Simulation summary

Q: What does r²SCAN give for Sc5S6 in #12?
A: The cell volume per atom is 19.1 A^3/atom.

In experiments on Cr2N (P-31m), the volume is 9.97 Å³/atom (diffraction).
Q: What does r²SCAN give for dichromium nitride in #141?
A: The cell volume per atom is 9.3 A^3/atom.

Q: What does GGA-PBEsol give for RuPN in #31 (Pmn21 order)?
A: The cell volume per atom is 11.3 A^3/atom.

Experimentally, unstrained TiO (Fm-3m) has a volume of 9.11 Å³/atom (diffraction).
Q: What does GFN1-xTB (tight binding) give for titanium monoxide in #189 (-1.5% biaxial strain in the (0001) plane)?
A: The cell volume per atom is 9.9 A^3/atom.

Task: estimate the rMS-RPBEl result for CrB3 in R-3m.
Answer: cell volume per atom 7.5 A^3/atom

Q: What does PET-OMat-S (machine-learned potential) give for LiMgSc8Ag2Zn4 in #10?
A: The cell volume per atom is 19.9 A^3/atom.

In the lab, GeO2 (P42/mnm) shows a volume of 9.23 Å³/atom (diffraction).
Task: estimate the SevenNet-0 (machine-learned potential) result for germanium dioxide in #12.
Answer: cell volume per atom 22.2 A^3/atom

Q: What does GGA-PBEsol give for ZrPt2In in P42/mmc?
A: The cell volume per atom is 18.0 A^3/atom.

Q: What does MS-PBEl give for Ti4GaSn in #187 (-0.5% biaxial strain in the (0001) plane)?
A: The cell volume per atom is 17.0 A^3/atom.

Q: What does r2SCAN+D3(BJ) give for C8H6N2O2Te4 in #2 (+1.5% biaxial strain in the (010) plane)?
A: The cell volume per atom is 14.9 A^3/atom.

Task: estimate the MACE-MPA-0 (machine-learned potential) result for La2Nb2O7 in C2/m.
Answer: cell volume per atom 18.2 A^3/atom

As measured, unstrained MoO3 (Pnma) has a volume of 12.69 Å³/atom (diffraction).
Q: What does r2SCAN+rVV10 give for α-molybdenum trioxide in #62 (+0.8% biaxial strain in the (100) plane)?
A: The cell volume per atom is 12.4 A^3/atom.

Q: What does r²SCAN give for SnMn4Se2Te3 in #119?
A: The cell volume per atom is 31.6 A^3/atom.

In experiments on TiCu2Al (Fm-3m), the volume is 13.66 Å³/atom (diffraction).
Task: estimate the EAM (force field) result for L21 TiCu2Al.
Answer: cell volume per atom 14.5 A^3/atom

Q: What does r²SCAN give for NbFeIr2 in #123 (remark: doubtful)?
A: The cell volume per atom is 14.5 A^3/atom.

Q: What does PET-MAD-S 1.6 (machine-learned potential) give for Cu2ZnSnS3Se in #9 (+3% biaxial strain in the (001) plane)?
A: The cell volume per atom is 21.5 A^3/atom.

Task: estimate the r²SCAN result for MgPb3S2Se2 in #166.
Answer: cell volume per atom 25.7 A^3/atom

Q: What does GGA-PBEsol give for Ge2SnS3 in P-3m1?
A: The cell volume per atom is 20.5 A^3/atom.

In experiments on MnS2 (Pa-3), the volume is 18.76 Å³/atom (diffraction).
Task: estimate the rev-vdW-DF2 result for manganese disulfide in #164.
Answer: cell volume per atom 17.0 A^3/atom

Task: estimate the r²SCAN result for BaCaSr2Zn2Bi4 in #8 (-1.5% biaxial strain in the (001) plane).
Answer: cell volume per atom 33.6 A^3/atom

Q: What does GGA-PBEsol give for MnVB6 in #8?
A: The cell volume per atom is 7.4 A^3/atom.

Q: What does GGA-PBEsol give for Ti2NbMn3 in P4/mmm (-0.75% uniaxial strain along [001])?
A: The cell volume per atom is 13.0 A^3/atom.

In the lab, KYbSe2 (R-3m) shows a volume of 27.68 Å³/atom (293 K, diffraction).
Q: What does HSE give for potassium ytterbium diselenide in #194?
A: The cell volume per atom is 28.1 A^3/atom.

Task: estimate the MACE-MPA-0 (machine-learned potential) result for Ta5Al in #12 (at 3 GPa).
Answer: cell volume per atom 17.5 A^3/atom